DFT (PBEsol) predicts that ordered InSb$_{0.75}$As$_{0.25}$ in P$\bar{4}$3m has a volume of 33 Å³ per atom.
revPBE+D3 gives α-CsCl ((111) plane strained biaxially by -0.5%) a volume of 39 Å³ per atom. In experiments on unstrained CsCl (Pm-3m), the volume is 35.04 Å³/atom (diffraction).
DFT (PBE) gives BaCaZr$_{2}$O$_{6}$ in P4/mmm a volume of 15 Å³ per atom.
PBE+D3(BJ) gives Ta$_{2}$Mo$_{2}$S$_{7}$Se in P3m1 ((0001) plane strained biaxially by -0.75%) a volume of 18 Å³ per atom.
PET-MAD-S 1.6 (machine-learned potential) predicts that Ta$_{3}$W$_{2}$C$_{5}$ in R$\bar{3}$m ((0001) plane strained biaxially by +3%) has a volume of 11 Å³ per atom.
MACE-MPA-0 (machine-learned potential) predicts that BeHgZn2Te4 in Pm (+4.5% biaxial strain in the (001) plane) has a volume of 31 Å³ per atom.
PET-OMat-S (machine-learned potential) predicts that ZrCrCSi in R3m has a volume of 14 Å³ per atom.
Stillinger-Weber (force field) predicts that Cd$_{6}$SSe$_{2}$Te$_{3}$ in P3m1 has a volume of 30 Å³ per atom.
DFT (PBE) predicts that Ge$_{3}$Sb$_{4}$ in P6$_{3}$/m has a volume of 35 Å³ per atom.
DFT (PBE) gives Ti$_{5}$Nb in Pmmm ((010) plane strained biaxially by -2.4%) a volume of 17 Å³ per atom.
PBE+D3(BJ) gives tetragonal LaOBiS$_{2}$ (under uniaxial strain of -0.75% in the [110] direction) a volume of 22 Å³ per atom.
DFT (PBE) predicts that InGaAlN$_{3}$ in P3m1 (pressure: 3 GPa) has a volume of 13 Å³ per atom.
DFT (PBE) gives Mn$_{2}$CuAuIn$_{8}$ in P422 a volume of 21 Å³ per atom.
revPBE gives rock-salt GeS in Fm-3m a volume of 20 Å³ per atom. Experimentally, GeS (Pnma) has a volume of 20.48 Å³/atom (diffraction).
SevenNet-0 (machine-learned potential) gives Li$_{3}$P in Fm$\bar{3}$m a volume of 13 Å³ per atom. In experiments on Li3P (P63/mmc), the volume is 14.63 Å³/atom (167 K, diffraction).
MEAM (force field) gives Fe7Co in Im-3m (-2% uniaxial strain along [110]) a volume of 12 Å³ per atom.